DFT results

Formula, Symmetry, System, Method, Remark, Result, experimental value
TiVSi4, No. 22, -, SevenNet-0 (machine-learned potential), -, formation energy from the elements -0.53 eV/atom, -
rhombohedral InSe, -, "isolated sheet, 3 layers", vdW-DF-cx, -, calculated band gap 0.77 eV, "InSe (gamma, layered, R3m): optical gap = 1.55 eV (few layers, 4 layers, 300 K, photoluminescence)"
ordered CuIn0.5Ga0.5O2, No. 164, -, MACE-MPA-0 (machine-learned potential), -, lowest zone-centre optic mode frequency (negative when imaginary) 44.71 1/cm, -
C54 TiSi2, -, -, r²SCAN, -, formation energy from the elements -0.53 eV/atom, formation enthalpy = -42.9 kcal/mol (orthorhombic)
Pd4Se (001) surface, No. 114, 11.3 Å film, GGA-PBE, -, work function 4.73 eV, -
SiC, No. 156, -, PBE0, -, calculated maximum bandgap in the neighbourhood of the Fermi energy 3.431 eV; calculated gap between the highest occupied and lowest unoccupied levels 3.431 eV, "SiC (α (mainly 6H), P63mc): band gap = 2.86 eV (298 K)"
α-quartz GeO2 (0001) surface, No. 152, 13.4 Å film, PW91, -, E_vac − E_VBM 8.24 eV, -
InAlO3, No. 155, "neutral V(In) defect, 40-atom cell, from the pure elements", MACE-MPA-0 (machine-learned potential), -, ΔE_f 6.35 eV, -
RuCu2Al6, P-3m1, "neutral Al-on-Ru antisite, 36-atom cell", GGA-PBEsol, -, mean radial displacement of the defect's first coordination shell (positive outward) 0.150 Å; displacement d_max of the most displaced host atom 0.165 Å, -
WSSe, No. 44, "isolated sheet, 2 layers", rev-vdW-DF2, -, E_vac − E_VBM 5.26 eV, -
Ta2O5 (010) surface, No. 59, 6.6 Å film, GGA-PBEsol, -, E_vac − E_VBM 5.51 eV, -
TiSn2Se6, No. 148, "neutral V(Sn) defect, 36-atom cell, from the pure elements", optB88-vdW, doubtful: it includes the strain energy of another functional's geometry, ΔE_f 2.44 eV, -
ordered Si0.75Ge0.25O2, No. 5, "neutral V(O) defect (site 3 of 4), 48-atom cell, from the pure elements", PBE+D3, doubtful: it includes the strain energy of another functional's geometry, ΔE_f 5.16 eV, -
HfS2, No. 194, "isolated sheet, 2 layers", PBE+D3(BJ), -, E_vac − E_VBM 6.60 eV, -
TiSnO4 (010) surface, No. 65, 10.1 Å film, GGA-PBEsol, doubtful: it includes the strain energy of another functional's geometry, surface energy per unit area 0.94 J m-2, -
ordered Cd0.5Hg0.5S (11-20) surface, No. 160, 8.3 Å film, HSE06@PBE, -, calculated E_g^dir 1.995 eV, -
ordered In1.5Ga0.5NAs, No. 6, -, PET-OMat-S (machine-learned potential), -, volume 20.7 Å³/atom, -
ordered Mg0.5Zn0.5O (11-20) surface, No. 166, 7.4 Å film, HSE06@PBE, -, calculated E_g^dir 2.696 eV, "Mg0.5Zn0.5O (alloy, P63mc): band gap = 4.5 eV (film)"
InS, No. 194, "isolated sheet, 3 layers", HSE06@PBE, -, calculated band gap 1.85 eV, "bulk InS (Pnnm): band gap = 1.9 eV (single crystal, 300 K, optical measurements)"
ordered W0.5Mo0.5Si2, -, "(010)-oriented slab, about 8 Å thick ({001} on the underlying tetragonal axes), with As for the outermost Si", PW91, doubtful, density of states N(E) averaged over approximately E_F ± 0.2 eV 0.760 states/eV per atom, -
MgCdZnO3, P3m1, -, MACE-MPA-0 (machine-learned potential), -, volume 11.1 Å³/atom, -
B2 ScAg (110) surface, No. 221, 12.2 Å film, LDA, -, density of states N(E) averaged over approximately E_F ± 0.2 eV 1.029 states/eV per atom, -
YLuAsBi, R3m, "(11-20) surface, 6.3 Å film", GGA-PBE, -, E_vac − E_CBM 3.89 eV, -
HfTa2C3 (001) surface, No. 71, 4.8 Å film, r2SCAN+rVV10, doubtful: it includes the strain energy of another functional's geometry, surface energy per unit area 4.35 J m-2, -
RuPdSi4, No. 166, "As(Si) defect (10-fold site), 1 in 16", GGA-PBE, -, a 4.066 Å; cell length c 19.95 Å; mean dopant-site bond length (CN = 10) 2.743 Å; relative change in volume per atom 1.122 %, -
anatase TiO2, -, "F(O) defect, under +2.4% of biaxial strain in the (001) plane, 1 in 20", SevenNet-0 (machine-learned potential), -, substitution energy E_sub -0.57 eV, -
ordered Mg0.6Zn0.4O (001) surface, No. 71, 15.1 Å film, r²SCAN, -, E_vac − E_CBM 4.12 eV, -
MoSSe, No. 187, "Sb(Se) defect, under +2% of biaxial strain in the (0001) plane, 1 in 8", PET-OMat-S (machine-learned potential), doubtful: it includes the strain energy of another functional's geometry, substitution energy E_sub 1.56 eV, -
W3Ge2Si4 (110) surface, No. 12, 7.6 Å film, GGA-PBEsol, -, density of states N(E) averaged over approximately E_F ± 0.2 eV 0.468 states/eV per atom, -
Ti3Ta3Al2C4, No. 156, "neutral V(Al) defect (next to 6 Al and 6 Ti), 48-atom cell", r²SCAN, -, density of states N(E) averaged over approximately E_F ± 0.4 eV 0.404 states/eV per atom, -
TiNb2TaO8, No. 6, -, WC, -, calculated band gap 0.00 eV, -
SiC3, No. 115, -, LDA, -, volume 7.9 Å³/atom, -